r2SCAN predicts that tetragonal VHfCN (I4̄m2, tetragonal) has an electronic DOS in a window of about ±0.2 eV centered on the Fermi energy of 0.421 states/eV per atom. PBEsol predicts that cubic FePd (Pm3̄m, cubic) (remark: not the ground state) has a magnetic moment of 1.69 μ_B/atom. In experiments on Fe0.5Pd0.5 (alloy, Fm-3m), the saturation moment per atom is 1.604 μB. RPBE predicts that a freestanding sheet of TiTe₂ has an electronic DOS in a window of about ±0.4 eV centered on the Fermi energy of 0.489 states/eV per atom. PBEsol gives monoclinic HfSnS₄ (P2₁/m, monoclinic) a bulk modulus B0 of 61 GPa. PBE predicts that tetragonal LaScNb₂O₈ (I4̄, tetragonal) has a volume per atom of 12.7 Å^3/atom. HSE06@PBE predicts that rhombohedral Li₂ClI (R3̄m, rhombohedral) (-3.6% biaxial strain in the (10-10) plane, other dimensions held) has a calculated bandgap energy of 4.15 eV. PBEsol gives rhombohedral Zn₂SSe (R3m, rhombohedral) a volume per atom of 20.8 Å^3/atom. LDA predicts that tetragonal TaZrC₂ (P4/mmm, tetragonal) (on the lattice of TaNbC2) has an electronic DOS in a window of about ±0.2 eV centered on the Fermi energy of 0.267 states/eV per atom and a mean carrier speed at the Fermi energy of 7.583 10⁵ m/s. PET-OMat-S (machine-learned potential) predicts that a freestanding sheet of SrPbPI (remark: without LO-TO splitting) has an ω_max(Γ) of 249 1/cm. PET-OMAD-S (machine-learned potential) predicts that HfZr2Nb2N5 (R3m) (at 12 GPa) has a volume per atom of 10.7 Å^3/atom. vdW-DF2 predicts that tetragonal RuSe₂ (P4₂/mnm, tetragonal) has a calculated bandgap energy of 0.00 eV. Measurements on RuSe2 (pyrite, Pa-3) find an optical gap of 1.0 eV (polycrystal). LDA predicts that MoSTe (R3m) has a volume per atom of 20.1 Å^3/atom. PBE gives MgIn (P4/mmm) (-1% biaxial strain in the (110) plane) a lowest zone-center optical phonon frequency (negative if imaginary) of 123.4 1/cm. vdW-DF-cx gives cubic Cs₂PbGeI₆ (Fm3̄m, cubic) a directionally averaged hole effective mass (harmonic mean) of 0.066 m0. optB88-vdW predicts that CdI2-type HfSe₂ has a volume per atom of 25.6 Å^3/atom. PBE+D3(BJ) predicts that monoclinic W₂MoS₃Se₃ (Cm, monoclinic) (-1.6% biaxial strain in the (001) plane) has a longest Se–X distance (X = first-shell neighbor) of 2.538 Å and a relative change in the (001) interplanar spacing of 0.444 %. PET-OMat-S (machine-learned potential) predicts that B2 TiRu (at 2.5 GPa) has a volume per atom of 14.4 Å^3/atom. Measurements on TiRu (Pm-3m) at ambient pressure find a volume of 14.42 Å³/atom (diffraction). PET-OMat-S (machine-learned potential) gives rhombohedral In₄AlN₃Sb₂ (R3m, rhombohedral) (remark: without LO-TO splitting) an ω_max(Γ) of 726 1/cm. SevenNet-0 (machine-learned potential) predicts that monoclinic InGa₃As₂Sb₂ (Pm, monoclinic) has an elastic-constant Debye temperature TD of 196.9 K. MACE-MPA-0+D3(BJ) (machine-learned potential) predicts that Ga5Al3Se8 (P3m1) (+3% biaxial strain in the (0001) plane) has a volume per atom of 25.7 Å^3/atom. r2SCAN+D3(BJ) gives trigonal Se (+2% biaxial strain in the (0001) plane) a lowest zone-center optical phonon frequency (negative if imaginary) of 100.5 1/cm. r2SCAN predicts that cubic Cs₂RbBiF₆ (Fm3̄m, cubic) has an E_form of -2.84 eV atom⁻¹. r2SCAN predicts that 15R-SiC (+1% biaxial strain in the (0001) plane) has a lowest zone-center optical phonon frequency (negative if imaginary) of 170.4 1/cm, a mean high-frequency relative permittivity of 6.657, a directionally averaged long-wavelength refractive index of 2.580 and a linear birefringence (e-ray index minus o-ray index) of 0.026. Experimentally, SiC (15-layer polytype, R3m) has a size of the birefringence of 0.0474 (doped, at 584 nm, interference fringes in a prism). Experimentally, unstrained SiC (15R, R3m) has an electronic permittivity of 6.52 (in the basal plane, 300 K) and a refractive index of 2.69 (at 589.5 nm, along c, 300 K). r2SCAN predicts that rock-salt MgTe has a calculated bandgap energy of 0.96 eV. In the lab, MgTe (phase not stated) shows a band gap of 3.5 eV (approximate).